First-principles data

Calculations on Cd4 Se2 Te3 Zn1(11-20) surface [R3m] (d<sub>slab</sub> = 8.8 Å) with optPBE-vdW yield a calculated band gap of 1.33 eV.
Calculations on half-Heusler MnPtSn with PBEsol+DMFT yield a calculated band gap of 0.00 eV.
With PBEsol, we obtain for Y4Zn2SnSiN8 [Cm] a calculated band gap of 0.70 eV.
Calculations on Cu1 Hg2 In1 Se4(010) surface [Cm] (d<sub>slab</sub> = 4.2 Å) with HSE06 yield a calculated band gap of 2.18 eV.
With HSE06, we obtain for ordered SrMg<sub>0.5</sub>Zn<sub>0.5</sub>(110) surface [P4/mmm] (d<sub>slab</sub> = 8.2 Å) a calculated band gap of 0.00 eV.
With r2SCAN, we obtain for As2 Ca2 Ra1(11-20) surface [P-3m1] (d<sub>slab</sub> = 4.9 Å) a calculated band gap of 1.39 eV.
With HSE06, we obtain for As1 B4 P2 Sb1 [Cm] a calculated band gap of 1.31 eV.
Calculations on In1 Pt1 Zr1 [F-43m] with PBEsol yield a calculated band gap of 0.00 eV.
With r2SCAN, we obtain for As1 La1 P1(001) surface [P2<sub>1</sub>/c] (d<sub>slab</sub> = 10.1 Å) a calculated band gap of 0.24 eV.
Calculations on Hf1 In1 Ni1 Pt1(110) surface [F-43m] (d<sub>slab</sub> = 9.0 Å) with HSE06 yield a calculated band gap of 0.00 eV.
With HSE06, we obtain for Al1 Rh4(110) surface [I4/m] (d<sub>slab</sub> = 12.6 Å) a calculated band gap of 0.00 eV.
With sX-LDA, we obtain for a sheet of Sn2PtS6 [R-3] (1 layer) a calculated band gap of 2.62 eV.
With HSE12s, we obtain for Mo1 Rh4 Zr5(101) surface [P4/mmm] (d<sub>slab</sub> = 12.9 Å) a calculated band gap of 0.00 eV.
Calculations on Cu2 Sc2 Zn3(100) surface [C2/m] (d<sub>slab</sub> = 4.2 Å) with LDA yield a calculated band gap of 0.00 eV.
Calculations on CaAuBiSe3 [P21/m] with HSEsol yield a calculated band gap of 0.58 eV.
With r2SCAN, we obtain for Nb5 Se4(101) surface [I4/m] (d<sub>slab</sub> = 9.7 Å) a calculated band gap of 0.00 eV. Experiment gives bulk Nb5 Se4 (I4/m) a band gap of 0 eV (a metal, no gap).